ordered Zr₀.₂₅Ti₀.₇₅O₂ [No. 21], +3.6% shear strain between [100] and [010] | PBE (remark: doubtful: the cells may differ in a second way, such as a distortion that only some of them made, so their differences needn't come from the stated change) | hole mass (harmonic mean over directions) 2.662 m_e | energy relative to the unstrained cell 1.770 meV/atom | shear stress 1.402 GPa
wurtzite MgTe [P63mc], +4.5% biaxial strain in the (10-10) plane, other dimensions held | PBEsol | energy relative to the unstrained cell 31.20 meV/atom | mean in-plane stress, positive in tension 3.069 GPa
ordered Al₀.₅Ga₀.₅As [No. 115], +1.6% biaxial strain in the (001) plane, other dimensions held | HSE06@PBE | calculated band gap 1.56 eV
CdHgTe₅Zn₃ [No. 8], +2% uniaxial strain along [001] | PBEsol | lattice constant a 22.78 Å | lattice constant b 4.369 Å | lattice constant c 6.384 Å | density 6.247 g/cm³ | mean distance to the nearest neighbour 2.670 Å | shortest distance from Hg to its first shell of neighbours 2.810 Å
In₃N₄Y [No. 166] | r2SCAN | volume 13.2 Å³/atom
K2O6BrCl [R3m], +2.4% uniaxial strain along [1-100] | PBEsol | lattice constant a 5.937 Å | lattice constant c 16.82 Å | density 2.848 g/cm³ | mean distance to the nearest neighbour 1.839 Å | shortest distance from Cl to its first shell of neighbours 1.507 Å | longest distance from Cl to its first shell of neighbours 1.508 Å
CuIrMn₂ [No. 12] | PBE | net magnetic moment 0.00 μB/atom
rock-salt MgSe [No. 225] | PET-OMat-S (machine-learned potential) | volume 20.9 Å³/atom
ordered In₀.₇₅Al₀.₂₅P [No. 156] | HSEsol | calculated smallest direct gap 1.880 eV; vs experiment: In0.75Al0.25P (alloy, P63mc): band gap 2.05 eV (nanostructure, 300 K, cathodoluminescence)
As₂CdGe [No. 39] | SevenNet-l3i5 (machine-learned potential) | bulk modulus 48 GPa; vs experiment: As2CdGe (I-42d): bulk modulus 69.9 GPa (from the measured elastic constants of Hailing et al. 1982)
NbS₃TeW [No. 156] | PBE+D3(BJ) | volume 19.4 Å³/atom
P₂Se₅ [No. 43] | MACE-MPA-0 (machine-learned potential) | lowest optical phonon at the zone centre (negative if imaginary) -25.09 cm⁻¹
In₃N₂P [No. 156] | r²SCAN+D3(BJ) (remark: doubtful: it includes the strain energy of another functional's geometry) | formation energy -0.07 eV/atom
AgMg [No. 166], -4.5% biaxial strain in the (0001) plane, other dimensions held | LDA | density of states within about 0.2 eV of the Fermi level 0.308 states/eV per atom | mean Fermi velocity 10.45 10⁵ m/s | energy relative to the unstrained cell 47.73 meV/atom | mean in-plane stress, positive in tension -10.96 GPa
AlLaSe₃ [No. 194] | PBEsol | hole mass (harmonic mean over directions) 0.484 m_e
La₂O₉Sn₃Sr [No. 164] | SevenNet-0 (machine-learned potential) | lowest optical phonon at the zone centre (negative if imaginary) -201.9 cm⁻¹
B2 ScAl [Pm-3m] | PBE | density of states within about 0.2 eV of the Fermi level 0.416 states/eV per atom | mean Fermi velocity 4.569 10⁵ m/s | shear modulus (Hill average) 40.84 GPa | Young's modulus (Hill average) 104.0 GPa | elastic constant C11 91.89 GPa | elastic constant C12 68.78 GPa
Cu3Au-type Cu₃Pd | PET-MAD-S 1.6 (machine-learned potential) | bulk modulus 137 GPa
N₅Sc₃Y₂ [No. 166] | SevenNet-l3i5 (machine-learned potential) | elastic constant C44 117.3 GPa
O₈Ru₃Ti [No. 12] | r2SCAN | shortest distance from O to its first shell of neighbours 1.937 Å | longest distance from O to its first shell of neighbours 2.010 Å
Sb₂Te₃ [No. 62] | HSE06@PBE (remark: doubtful) | calculated band gap 0.66 eV; vs experiment: Sb2Te3 (phase not stated): band gap 0.3 eV (thermal gap, slowly crystallized samples; zero gap also reported)
O₆PbSrZr₂ [No. 38] | SevenNet-0+D3(BJ) (machine-learned potential) | lowest optical phonon at the zone centre (negative if imaginary) -54.15 cm⁻¹
I₃Sb [No. 173], -3.6% uniaxial strain along [11-20], other dimensions held | HSE06@PBE | calculated band gap 2.01 eV; vs experiment: unstrained I3Sb (R-3): band gap 2.1 eV (single crystal, 295 K, optical absorption)
Mg3Zn5O8 [P3m1], +2% biaxial strain in the (11-20) plane | HSE06@PBE | calculated band gap 2.78 eV
LiIrZn2 [Fm-3m] | PBE | volume 13.8 Å³/atom
PtS₄Zr [No. 12], -0.8% uniaxial strain along [001] | PBE0@PBE | calculated smallest direct gap 2.159 eV
cubic HfO₃Sr [No. 221] | r2SCAN (remark: doubtful) | formation energy -3.72 eV/atom; vs experiment: HfO3Sr (monoclinic): formation enthalpy -1827 kJ/mol
Sr2TiRuO6 [I4/m], +1.2% biaxial strain in the (001) plane | PBE | strain normal to the (001) plane -0.814 %
ordered Sn₀.₂₅Si₀.₂₅Ge₀.₅ [No. 115] | PBE | volume 25.7 Å³/atom
C₂TaZr [No. 123] | MACE-MPA-0 (machine-learned potential) | elastic constant C44 204.7 GPa | Poisson's ratio (Hill average) 0.228 | longitudinal speed of sound in a polycrystal 7.795 km/s | transverse speed of sound in a polycrystal 4.628 km/s | elastic Debye temperature 665.5 K
O₉PbSr₃Ti₂ [No. 123] | MACE-MPA-0 (machine-learned potential) (remark: without LO-TO splitting) | highest zone-center phonon frequency 781 cm-1
KLiNbO₆Ta [No. 146] | LDA | mean electron effective mass 1.27 m_e